DFT results

Compound & Space group & System & Method & Remark & Result & lab value \\
\hline
Sm-Y-Au-Bi compound SmYAu$_2$Bi$_4$ & P4mm, tetragonal & - & GGA-PBEsol & - & formation energy from the elements -0.59 eV atom⁻¹ & - \\
bismuth antimonide & R3m, rhombohedral & under uniaxial strain of +1.5% in the [0001] direction & MACE-MPA-0 (machine-learned potential) & doubtful: it relaxed to a cell whose proportions differ from the given one's by over 8% & volume 35.0 Å3/atom & - \\
Fe-Co-Pt-Ni compound FeCoPtNi & Pmmm, orthorhombic & - & EAM (force field) & - & volume 11.7 Å3/atom & - \\
WCrSe6 & P4/mmm & - & SCAN & doubtful & magnetic moment per atom 0.27 Bohr magnetons per atom & - \\
InGaO$_3$ (indium gallium oxide) & C2/m, monoclinic & at p = 4 GPa & r²SCAN & - & effective mass of electrons 0.22 m₀ & - \\
Ti$_2$S$_3$Se & - & sheet, uniaxially strained by +2% along a shortest lattice vector & GGA-PBE & - & calculated direct gap E$_g$,dir 0.784 eV & - \\
potassium iodide & P6$_3$/mmc, hexagonal & at p = 3 GPa & PBE+D3(BJ) & - & volume 36.7 Å3/atom & KI (Fm-3m) at ambient pressure: volume 44.09 Å³/atom (diffraction) \\
Mn$_3$Co$_3$AsP$_2$ & P$\bar{6}$2m, hexagonal & [1$\bar{1}$00], [11$\bar{2}$0] shear strain component = +4.5% & PET-OMat-S (machine-learned potential) & - & E$_{strained}$ − E$_{unstrained}$ 6.159 meV atom⁻¹; σ$_{shear}$ 3.684 GPa & - \\
Sr2ZrSnO6 & P4/mmm & at 9 GPa & GW (G₀W₀@PBE) & - & calculated direct gap E$_g$,dir 4.880 eV & - \\
CoCuSi2 & Pmn21 & -2.25% biaxial strain in the (100) plane & MACE-MPA-0 (machine-learned potential) & - & volume 12.3 Å3/atom & - \\
SnGeO$_4$ & Cmmm, orthorhombic & biaxially strained by -3% in the (010) plane & WC & - & harmonic average of the effective mass of holes over crystal directions 1.403 m₀ & - \\
Na₂KBiF₆ & Fm3̄m & - & GGA-PBE & - & volume 21.9 Å3/atom & - \\
Be$_3$NF$_3$ & Pm$\bar{3}$m, cubic & - & PET-MAD-S 1.6 (machine-learned potential) & - & formation energy from the elements -2.33 eV atom⁻¹ & - \\
zeta′-Ag$_2$Ga & - & - & GGA-PBE & - & lattice constant a 7.805 angstrom; unit-cell edge length c 2.948 angstrom; ρ$_{calc}$ 9.142 g cm⁻³; average nearest-neighbor distance ⟨d$_{NN}$⟩ 2.762 angstrom; minimum distance from Ga to its nearest neighbors 2.719 angstrom; maximum first-shell Ga–neighbour separation r$_{max}$ 2.948 angstrom & - \\
ZrNb$_3$Si$_4$ (zirconium niobium silicide) & Pm, monoclinic & - & GGA-PBEsol & - & N(E) within ~0.2 eV of E$_F$ 0.519 states/eV per atom & - \\
V$_2$WMo$_2$C$_5$ (vanadium tungsten molybdenum carbide) & R$\bar{3}$m, rhombohedral & - & MACE-MPA-0 (machine-learned potential) & without LO-TO splitting & ω$_{max}$(Γ) 630 cm⁻¹ & - \\